Simulation summary

Crystal & Symmetry & System & measured & Functional & Remark & Result \\
\hline
tetragonal Ca$_2$Ag$_2$STeF$_2$ & P4mm, No. 99 & - & - & r2SCAN+rVV10 & - & hole effective mass m$_h$* harmonically averaged over directions 0.659 m₀; Voigt–Reuss–Hill shear modulus 31.68 GPa; VRH-averaged elastic modulus E 82.36 GPa; C$_{11}$ 124.0 GPa; C$_{12}$ 42.74 GPa \\
orthorhombic PbCdTe$_2$ & Amm2, No. 38 & - & - & vdW-DF2 & doubtful & Fermi velocity averaged over the Fermi surface 3.339 10⁵ m/s \\
rhombohedral V$_6$AlSn & R$\bar{3}$, No. 148 & - & - & PET-MAD-S 1.6 (machine-learned potential) & - & volume per atom 14 Å^3/atom \\
tetragonal TiNbSi$_2$As$_2$ & P4mm, No. 99 & - & - & DFT-PBEsol & - & density of states within about 0.2 eV of the Fermi energy 0.304 states/eV per atom; Voigt–Reuss–Hill shear modulus 111.7 GPa; VRH-averaged elastic modulus E 269.2 GPa; C$_{11}$ 279.4 GPa; C$_{12}$ 94.15 GPa; C$_{13}$ 77.38 GPa \\
triclinic CuMnO$_2$ & P$\bar{1}$, No. 2 & +2% biaxial strain in the (001) plane & unstrained CuMnO2 (triclinic, magnetically ordered, P-1): ordered moment 3.05 μB (powder, for Mn, earlier neutron diffraction) & HSEsol & - & max. atomic spin moment m$_s$ 3.774 μ_B \\
trigonal Sn$_3$Pt$_2$S$_7$Se$_3$ & P3m1, No. 156 & - & - & r2SCAN+rVV10 & doubtful: it includes the strain energy of another functional's geometry & formation energy per atom -0.5 eV per atom \\
monoclinic Co$_4$Ni$_3$Cu & P2/m, No. 10 & +2% uniaxial strain along [010] & - & DFT-r2SCAN & - & magnetic moment per atom 1.2 μB/atom \\
tetragonal HfV$_4$C$_4$P & I4/mmm, No. 139 & - & - & MACE-MPA-0 (machine-learned potential) & - & volume per atom 11 Å^3/atom \\
orthorhombic TiAl$_2$ & Pmmn, No. 59 & +0.75% biaxial strain in the (001) plane & - & DFT-r2SCAN & - & density of states within about 0.2 eV of the Fermi energy 0.622 states/eV per atom; strain energy 0.985 meV/atom; mean in-plane normal stress in the tension-positive convention 1.473 GPa \\
NpPt & Cmcm & +3% biaxial strain in the (001) plane & - & DFT (LDA) & - & density of states within about 0.2 eV of the Fermi energy 4.108 states/eV per atom; Fermi velocity averaged over the Fermi surface 0.949 10⁵ m/s; spin polarization near the Fermi level 83.75 %; max. atomic spin moment m$_s$ 3.394 μ_B \\
Nb5Si3 & I4/mcm & at 12 GPa & Nb5Si3 (I4/mcm) at ambient pressure: volume 16.03 Å³/atom (diffraction) & DFT-HSE06 & - & volume per atom 15 Å^3/atom \\
AgPbTeF & P4/nmm & - & - & SevenNet-l3i5 (machine-learned potential) & - & C$_{44}$ 0.44 GPa; Poisson's ratio from the Hill-averaged bulk and shear moduli 0.448; polycrystalline longitudinal sound velocity 2.442 km/s; polycrystalline transverse sound velocity 0.750 km/s; Debye temperature (elastic) 88.70 K \\
TaWTi3C5 & R3m & - & - & PET-MAD-S 1.6 (machine-learned potential) & without LO-TO splitting & highest optical phonon frequency at Γ 662 cm^-1 \\
monoclinic ordered Cu$_2$Hf$_{0.5}$Zr$_{0.5}$Se$_3$ & Pm, No. 6 & +0.8% uniaxial strain along [010] & - & r2SCAN+D3(BJ) & - & volume per atom 21 Å^3/atom \\
hexagonal Ti$_4$GeC$_2$P & P$\bar{6}$m2, No. 187 & -1% uniaxial strain along [11-20] & - & DFT-r2SCAN & - & volume per atom 13 Å^3/atom \\
monoclinic ordered Zr$_{0.5}$Ti$_{0.5}$B & P2$_1$/c, No. 14 & - & - & DFT-PBEsol & - & density of states within about 0.4 eV of the Fermi energy 0.600 states/eV per atom \\
tetragonal Ti$_3$Fe$_4$Ga & P4/mmm, No. 123 & +1.5% biaxial strain in the (001) plane & - & AM05 & - & calculated band gap 0.0 eV \\
orthorhombic Ti$_3$MoCo$_2$Si$_3$ & Amm2, No. 38 & - & - & DFT (LDA) & doubtful: it includes the strain energy of another functional's geometry & formation energy per atom -0.8 eV per atom \\
rhombohedral ordered CuCo$_2$Sn$_{0.75}$Si$_{0.25}$ & R$\bar{3}$m, No. 166 & - & - & SevenNet-l3i5 (machine-learned potential) & - & formation energy per atom 0.0 eV per atom \\
orthorhombic AlAs & Cmcm, No. 63 & - & - & SG4 & doubtful & Fermi velocity averaged over the Fermi surface 5.980 10⁵ m/s \\
tetragonal CaLaRh$_4$Ge$_4$ & P4/mmm, No. 123 & - & - & WC & doubtful: it includes the strain energy of another functional's geometry & formation energy per atom -0.9 eV per atom \\
cubic Cr$_3$Co & Pm$\bar{3}$n, No. 223 & - & - & PBEsol+SOC & - & magnetic moment per atom 0.3 μB/atom \\
CaFeN3 & Cmcm & - & - & DFT-r2SCAN & - & lattice parameter a 3.906 angstrom; b 11.43 angstrom; lattice constant c 5.506 angstrom; theoretical density 3.727 g/cc; mean nearest-neighbour (NN) spacing 1.677 angstrom \\
tetragonal TiMo$_7$ & P4/mmm, No. 123 & - & - & MS0 & - & density of states within about 0.2 eV of the Fermi energy 0.506 states/eV per atom \\
orthorhombic ordered Ba$_{0.5}$Sr$_{0.5}$ZrO$_3$ & Imm2, No. 44 & -1% uniaxial strain along [100] & - & PBE0@PBE & - & calculated band gap 6.1 eV \\
Zr3O & R32 & - & - & DFT-PBEsol & - & density of states within about 0.4 eV of the Fermi energy 0.635 states/eV per atom \\
CoGeO3 & Cmcm & - & - & DFT-HSE06 & not the ground state & calculated band gap 3.2 eV \\
TiRuNi3Al3 & Amm2 & +0.8% uniaxial strain along [100] & - & SevenNet-l3i5 (machine-learned potential) & - & strain energy 0.282 meV/atom; axial stress under uniaxial loading (tensile positive) 0.945 GPa \\
Mg2HfBiO6 & R3 & - & - & DFT-r2SCAN & - & lattice parameter a 5.364 angstrom; lattice constant c 14.35 angstrom; theoretical density 7.411 g/cc; mean nearest-neighbour (NN) spacing 2.056 angstrom; shortest bond length from Bi to its first coordination sphere 2.202 angstrom; first-shell Bi bond distance (max.) 2.317 angstrom \\
rhombohedral MgTi$_3$Pt$_4$ & R$\bar{3}$m, No. 166 & - & - & DFT-r2SCAN & - & formation energy per atom -0.9 eV per atom \\
Zr4S4Se3Te & P3m1 & - & - & r2SCAN+rVV10 & - & density of states within about 0.4 eV of the Fermi energy 0.219 states/eV per atom \\
monoclinic CuInSeS & Cc, No. 9 & - & - & DFT-PBEsol & - & volume per atom 22 Å^3/atom \\